Calculated properties

compound, symmetry, case, functional, remark, result, experimental value
ZnBeSi2N4, "I-4, tetragonal", Zn monovacancy, r2SCAN with HSE06 band edges, -, ZPL (e⁻ capture at q = -1) 2.58 eV; Franck–Condon relaxation energy on electron trapping by the -1 charge state 0.78 eV; average vibrational quantum for electron capture by a centre of charge -1 91 meV; lower-bound Huang-Rhys factor for capture of an electron by the defect with charge -1 8.6; classical barrier for nonradiative electron capture in the -1 charge state 1.05 eV; luminescence peak if a centre of charge -1 captures an electron radiatively 1.81 eV, -
MgGa2SiAs4, "I-42m, tetragonal", P substituting for Si, r2SCAN with HSE06 band edges, -, E(1+/0) - E_VBM 1.43 eV; E_CBM - E(1+/0) 0.12 eV; E(0/1-) - E_VBM 1.46 eV; E_CBM - E(0/1-) 0.10 eV, -
Mg3(BO3)F3, P63/m, Cl on O's site, r2SCAN with HSE06 band edges, -, E(1+/1-) - E_VBM 5.45 eV; E_CBM - E(1+/1-) 2.14 eV, -
As2Se3, "P-1, triclinic", "Ge substituting for As, site 2i at 0.06 0.13 0.16", HSE06, further charges may be stable, E(0/1-) - E_VBM 0.55 eV; E_CBM - E(0/1-) 1.35 eV, -
MnSn3, "Cmce, orthorhombic", "(100) surface, terminated by 2 Sn over Mn", r²SCAN, -, displacement of surface tin atoms away from the middle of the slab -0.05 Å, -
BaP2, P21/c, "(001) surface, ending in P over Ba and P, from the bulk band edges", HSE06, -, valence band maximum below the vacuum level 3.89 eV, -
Ca0.917Ni0.083Nb2O6, "Pbcn, orthorhombic", random substitutional alloy, r2SCAN+U, -, ΔE_f -3.17 eV atom⁻¹, -
Ca3GeN3, "R-3, rhombohedral", -, r²SCAN, -, closest Ge–N contact distance 1.90 Å; closest Ca–N contact distance 2.40 Å, -
ZrTe5, "Cmcm, orthorhombic", "Te_Zr–Zr_Te double antisite, charge: 0", r2SCAN+rVV10, -, antisite pair formation energy (nearby sites) 2.46 eV, -
popovite (Cu5O2(AsO4)2), -, "(001) surface, terminated by Cu over O, from the bulk band edges", r²SCAN, -, electron affinity χ 5.48 eV, -
kesterite-type Cu2ZnSnS4, -, -, r²SCAN, -, atomic volume 19.8 Å³ per atom, "volume 20.02 Å³/atom (293 K, diffraction)"
LaSb3O9, Cmcm, "O vacancy, site 16h at 0.2 0.11 0.1, in the growth that favours it most", r2SCAN with HSE06 band edges, further charges may be stable, energy of defect formation with the Fermi level at the gap centre 1.25 eV, -